With PBEsol+DMFT, we obtain for NiCu2Zn in Fm-3m a calculated band gap of 0.00 eV.

With hybrid DFT (HSE06), we obtain for stannic sulfide in Pa-3, cubic a volume of 26.4 Å³ per atom.

Calculations on KRbBr2F2 in Cmcm, orthorhombic (+1.5% (100) biaxial strain) with HISS yield a calculated smallest direct gap of 4.100 eV.

With DFT (LDA), we obtain for bismuth indate in R3c, rhombohedral a volume of 14.2 Å³ per atom. Measurements on BiInO3 (Pna21) find a volume of 13.99 Å³/atom (diffraction).

Calculations on WMoSe4 in P-6m2, hexagonal with PBEsol+DMFT yield a largest lasting moment of a d shell in the paramagnet of 0.037 μB and a largest instantaneous moment of a d shell of 1.754 μB.

With BEEF-vdW, we obtain for L12 Pt3Sn in Pm-3m a calculated band gap of 0.00 eV.

Calculations on PbSnO3 in C2/m with vdW-DF-cx (remark: doubtful: it includes the strain energy of another functional's geometry) yield an energy of formation of -1.53 eV per atom.

Calculations on Cu5Au3 in Cmmm, orthorhombic (+1.2% (001) biaxial strain) with EAM (force field) yield an energy relative to the unstrained cell of 1.686 meV/atom and a mean in-plane stress, positive in tension of 1.619 GPa.

With MACE-MPA-0+D3(BJ) (machine-learned potential), we obtain for C2MgN2S2 in P21/c a volume of 16.8 Å³ per atom.

With DFT (PBEsol), we obtain for KAsS2 in P-3m1 a mean electron mass of 0.21 electron masses.

Calculations on ZnPbSSe in P3m1, trigonal with PET-OMat-S (machine-learned potential) yield an energy of formation of -0.59 eV per atom.

Calculations on Bi2Mg4AsPO12 in Amm2, orthorhombic with r2SCAN+D3(BJ) yield a mean electron mass of 0.82 electron masses.

With vdW-DF3-opt2, we obtain for W3Nb2C2N3 in P3m1, trigonal a volume of 10.6 Å³ per atom.

Calculations on Hf2TaNbS4Se4 in C2/m with HSE06+D3(BJ) yield a volume of 20.5 Å³ per atom.

Calculations on SnK2H6 in P-3m1, trigonal with DFT (LDA) yield a hole mass (harmonic mean over directions) of 0.591 m_e, a shear modulus (Hill average) of 16.95 GPa, a Young's modulus (Hill average) of 41.71 GPa, an elastic constant C11 of 52.74 GPa and an elastic constant C12 of 15.56 GPa.

Calculations on Pt2Ni in I4/mmm, tetragonal with DFT (r2SCAN) (remark: without LO-TO splitting) yield a top optical phonon of 246 cm⁻¹.

Calculations on LiSe2 in P2_1/c, monoclinic with hybrid DFT (HSE06) yield a calculated smallest direct gap of 1.086 eV.

Calculations on Ti2ZrHfAs2 in I4mm, tetragonal (at p = 10 GPa) with TPSS yield a calculated band gap of 0.00 eV.

Calculations on In3GaAs3Sb in Pm with PET-OMat-S (machine-learned potential) (remark: without LO-TO splitting) yield a top optical phonon of 210 cm⁻¹.

With DFT (r2SCAN), we obtain for silicon mononitride in Pnnm, orthorhombic a density of 2.803 g/cm³, a mean distance to the nearest neighbour of 1.739 Å, a lattice constant a of 4.794 Å, a lattice constant b of 7.210 Å, a lattice constant c of 2.886 Å and a mean distance from the Si site to its 4 nearest neighbours of 1.895 Å. Experimentally, SiN (phase not stated) has a density of 3.17 g/cm³ (silicocyanogen, (Si2N2)x).

Calculations on AgTa2 in P4/nmm, tetragonal with vdW-DF3-opt2 yield a density of states within about 0.2 eV of the Fermi level of 0.653 states/eV per atom.

Calculations on SnPb3SeTe3 in P4/mmm, tetragonal with optB88-vdW yield a volume of 34.7 Å³ per atom.

Calculations on Al3B4N7 in R3m (at 10 GPa) with DFT (r2SCAN) yield a volume of 7.6 Å³ per atom.

With DFT (LDA), we obtain for CsBiTe2 in R-3m (remark: doubtful) a hole mass (harmonic mean over directions) of 0.502 m_e.